{"compound": "tetragonal silver indium selenide", "system": "S_Se, 1 in 20", "method": "r²SCAN", "lattice parameter a [Å]": 6.138, "cell parameter along the c axis [Å]": 11.84, "doped-site bond distance d_avg, averaged over the 4 nearest neighbours [Å]": 2.520, "volumetric strain based on volume per atom [%]": -0.682}
{"compound": "monoclinic Sn2Si5C", "space_group": "Cm", "method": "r²SCAN", "lattice parameter a [Å]": 12.58, "lattice constant b [Å]": 3.871, "cell parameter along the c axis [Å]": 6.746, "ρ_calc [g cm⁻³]": 3.993, "mean nearest-neighbour (NN) spacing [Å]": 2.202, "angle between the a and c axes of the conventional cell [degrees]": 99.26}
{"compound": "tetragonal Mg2Pt", "space_group": "I4/mcm", "method": "r²SCAN", "lattice parameter a [Å]": 6.319, "cell parameter along the c axis [Å]": 5.640, "lab value": "a = 6.334, c = 5.621 Å (cell quoted from ICSD entry 245120)"}
{"compound": "hexagonal CaNiCu4", "space_group": "P-6m2", "method": "r²SCAN", "lattice parameter a [Å]": 4.998, "cell parameter along the c axis [Å]": 3.977}
{"compound": "Pb3SnSe3Te", "space_group": "Amm2", "method": "r²SCAN", "lattice parameter a [Å]": 4.401, "lattice constant b [Å]": 12.46, "cell parameter along the c axis [Å]": 8.858}
{"compound": "tetragonal La2AgBi", "space_group": "P4/mmm", "method": "r²SCAN", "lattice parameter a [Å]": 5.377, "cell parameter along the c axis [Å]": 4.183}
{"compound": "hexagonal LiBaP", "space_group": "P-6m2", "method": "r²SCAN", "lattice parameter a [Å]": 4.416, "cell parameter along the c axis [Å]": 4.517}
{"compound": "tetragonal Mg2AgGaTe4", "space_group": "I-42m", "method": "r²SCAN", "lattice parameter a [Å]": 6.432, "cell parameter along the c axis [Å]": 12.46}
{"compound": "hexagonal Cu10Sn3", "space_group": "P63/m", "system": "Ag_Cu (site 1 of 4), 1 in 20", "method": "r²SCAN", "lattice parameter a [Å]": 7.333, "cell parameter along the c axis [Å]": 7.877, "doped-site bond distance d_avg, averaged over the 6 nearest neighbours [Å]": 2.682, "volumetric strain based on volume per atom [%]": 1.824}
{"compound": "tetragonal Cs2PdH4", "space_group": "P42/mnm", "method": "HSE06", "lattice parameter a [Å]": 6.211, "cell parameter along the c axis [Å]": 9.037, "ρ_calc [g cm⁻³]": 3.585, "mean nearest-neighbour (NN) spacing [Å]": 2.082, "shortest interatomic distance [Å]": 1.648}
{"compound": "tetragonal CsFeF4", "space_group": "P4/nmm", "system": "Ba_Cs (site 2 of 2), 1 in 4", "method": "r²SCAN", "remark": "not the ground state", "lattice parameter a [Å]": 7.817, "cell parameter along the c axis [Å]": 6.196, "doped-site bond distance d_avg, averaged over the 12 nearest neighbours [Å]": 2.963, "volumetric strain based on volume per atom [%]": -4.281}
{"compound": "chalcopyrite CuGaSe2", "space_group": "I-42d", "system": "Te substituting for Ga, 1 in 8", "method": "r²SCAN", "lattice parameter a [Å]": 5.628, "cell parameter along the c axis [Å]": 11.28, "doped-site bond distance d_avg, averaged over the 4 nearest neighbours [Å]": 2.838, "volumetric strain based on volume per atom [%]": 2.382}
{"compound": "rhombohedral gallium phosphide (GaP)", "space_group": "R-3m", "method": "r²SCAN", "lattice parameter a [Å]": 3.839, "cell parameter along the c axis [Å]": 19.10, "ρ_calc [g cm⁻³]": 4.115, "mean nearest-neighbour (NN) spacing [Å]": 2.287, "shortest interatomic distance [Å]": 2.198, "lab value": "GaP (zincblende, F-43m): density 4.13 g/cm³ (300 K)"}
{"compound": "trigonal Hf2Zr2S7Se", "space_group": "P3m1", "method": "r²SCAN+D3(BJ)", "lattice parameter a [Å]": 3.665, "cell parameter along the c axis [Å]": 23.61}
{"compound": "WMo8", "space_group": "I4/mmm", "method": "r²SCAN", "lattice parameter a [Å]": 9.459, "cell parameter along the c axis [Å]": 3.153}
{"compound": "tetragonal lutetium phosphate (LuPO4)", "space_group": "P4/nbm", "method": "r²SCAN", "lattice parameter a [Å]": 5.357, "cell parameter along the c axis [Å]": 4.365, "ρ_calc [g cm⁻³]": 7.156, "mean nearest-neighbour (NN) spacing [Å]": 1.683, "average nearest-neighbor distance around P (CN = 4) [Å]": 1.551, "lab value": "LuPO4 (I41/amd): density 6.5 g/cm³ (single crystal, Ce-activated)"}
{"compound": "trigonal TaNbCAs", "space_group": "P-3m1", "method": "r²SCAN", "lattice parameter a [Å]": 3.340, "cell parameter along the c axis [Å]": 11.83}
{"compound": "monoclinic GeSi8C", "space_group": "Cm", "system": "Sn_Ge, 1 in 4", "method": "r²SCAN", "lattice parameter a [Å]": 19.43, "lattice constant b [Å]": 3.712, "cell parameter along the c axis [Å]": 5.261, "doped-site bond distance d_avg, averaged over the 4 nearest neighbours [Å]": 2.518, "volumetric strain based on volume per atom [%]": 1.279}
{"compound": "monoclinic LaPt4CuGa2", "space_group": "C2/m", "method": "r²SCAN", "lattice parameter a [Å]": 7.345, "lattice constant b [Å]": 4.264, "cell parameter along the c axis [Å]": 9.233, "ρ_calc [g cm⁻³]": 13.35, "mean nearest-neighbour (NN) spacing [Å]": 2.625, "average nearest-neighbor distance around Ga (CN = 7) [Å]": 2.615}
{"compound": "cubic perovskite BaFeO3", "system": "Ge_Fe, 1 in 7", "method": "r²SCAN", "lattice parameter a [Å]": 3.957, "doped-site bond distance d_avg, averaged over the 6 nearest neighbours [Å]": 1.958, "volumetric strain based on volume per atom [%]": 1.368}
{"compound": "Ti2InN", "space_group": "R-3m", "system": "Ga substituting for In, 1 in 7", "method": "r²SCAN", "lattice parameter a [Å]": 3.054, "cell parameter along the c axis [Å]": 21.01, "doped-site bond distance d_avg, averaged over the 12 nearest neighbours [Å]": 2.980, "volumetric strain based on volume per atom [%]": -1.435}
{"compound": "trigonal HfPd3Al2", "space_group": "P-3m1", "method": "r²SCAN", "lattice parameter a [Å]": 4.441, "cell parameter along the c axis [Å]": 10.98}
{"compound": "BaNiO3", "space_group": "P63mc", "system": "Si substituting for Ni, 1 in 6", "method": "GGA-PBEsol", "lattice parameter a [Å]": 5.594, "cell parameter along the c axis [Å]": 4.768, "doped-site bond distance d_avg, averaged over the 6 nearest neighbours [Å]": 1.796, "volumetric strain based on volume per atom [%]": -0.251}
{"compound": "B-V2O5", "space_group": "C2/c", "system": "Pb substituting for V, 1 in 8", "method": "r²SCAN", "lattice parameter a [Å]": 12.21, "lattice constant b [Å]": 4.697, "cell parameter along the c axis [Å]": 5.440, "doped-site bond distance d_avg, averaged over the 3 nearest neighbours [Å]": 2.099, "volumetric strain based on volume per atom [%]": 6.459}
{"compound": "Sn2HgSe3", "space_group": "C2/c", "system": "Te substituting for Se (4-fold site), 1 in 12", "method": "GGA-PBEsol", "lattice parameter a [Å]": 6.109, "lattice constant b [Å]": 14.11, "cell parameter along the c axis [Å]": 16.75, "doped-site bond distance d_avg, averaged over the 4 nearest neighbours [Å]": 2.967, "volumetric strain based on volume per atom [%]": 1.577}
{"compound": "tetragonal WRh6Sn", "space_group": "P4/mmm", "method": "r²SCAN", "lattice parameter a [Å]": 3.872, "cell parameter along the c axis [Å]": 7.782}
{"compound": "tetragonal MnFeNi2", "space_group": "P4/mmm", "method": "r²SCAN", "lattice parameter a [Å]": 3.621, "cell parameter along the c axis [Å]": 3.509}
{"compound": "triclinic In2GaAs2Sb", "space_group": "P1", "system": "Zn_Ga (next to 3 As and 1 Sb), 1 in 6", "method": "r²SCAN", "lattice parameter a [Å]": 4.296, "lattice constant b [Å]": 8.656, "cell parameter along the c axis [Å]": 9.693, "doped-site bond distance d_avg, averaged over the 4 nearest neighbours [Å]": 2.547, "volumetric strain based on volume per atom [%]": -0.495}
{"compound": "hexagonal Mo2S3Se", "space_group": "P-6m2", "method": "r²SCAN+rVV10", "lattice parameter a [Å]": 3.204, "cell parameter along the c axis [Å]": 25.21}
{"compound": "β1-Cu3Al", "space_group": "Fm-3m", "system": "Cd_Al, 25% Cd", "method": "r²SCAN", "lattice parameter a [Å]": 5.841, "doped-site bond distance d_avg, averaged over the 8 nearest neighbours [Å]": 2.612, "volumetric strain based on volume per atom [%]": 3.146}
{"compound": "YTe2", "space_group": "C2/m", "method": "r²SCAN", "lattice parameter a [Å]": 7.360, "lattice constant b [Å]": 14.52, "cell parameter along the c axis [Å]": 4.235, "ρ_calc [g cm⁻³]": 6.158, "mean nearest-neighbour (NN) spacing [Å]": 3.032, "average nearest-neighbor distance around Y (CN = 8) [Å]": 3.201}
{"compound": "MgPdNiIn", "space_group": "F-43m", "method": "r²SCAN", "lattice parameter a [Å]": 6.292}